Computed values

CsSc(SeO3)2 (Pnma); LAK; theoretical energy band gap 4.77 eV [experiment: optical gap = 5.2 eV (298 K, UV-vis diffuse reflectance)]
rhombohedral CsGeBr3; optB86b-vdW; theoretical energy band gap 0.83 eV
rock-salt PbTe (Fm-3m), on the r2SCAN+rVV10 structure; evGW0; theoretical energy band gap 1.28 eV [experiment: band gap = 0.31 eV (rock salt, 300 K)]
double perovskite Sr2AlNbO6; DFT-LDA; theoretical energy band gap 3.08 eV
monoclinic LuCd4O(BO3)3 (#8); r2SCAN+D4; theoretical energy band gap 2.68 eV
orthorhombic SmBiW2O9 (#62); HSE06 hybrid DFT (remark: 4f levels left out); theoretical energy band gap 4.40 eV
alpha-CsCl, on the r2SCAN+rVV10 structure; B3LYP; theoretical energy band gap 7.04 eV [experiment: band gap = 8.1 eV]
trigonal CaZn2N2 (#164), on the r2SCAN structure; HSE06 with spin-orbit coupling; theoretical energy band gap 1.89 eV [experiment: band gap = 1.9 eV (crystalline CaZn2N2, powder, 300 K, optical absorption)]
rock-salt NaBr, on the r2SCAN+rVV10 structure; HISS; theoretical energy band gap 6.07 eV [experiment: band gap = 7.4 eV]
orthorhombic NiNb2O6 (#60); B3LYP; theoretical energy band gap 4.35 eV [experiment: band gap = 2.2 eV (columbite-type orthorhombic)]
mullite-type PbAlO(BO3); DFT-LDA; theoretical energy band gap 2.74 eV
orthorhombic BaSn2S5 (#56); B3LYP; theoretical energy band gap 2.74 eV [experiment: BaSn2S5 (orthorhombic): band gap = 2.35 eV (single crystal, approximate value)]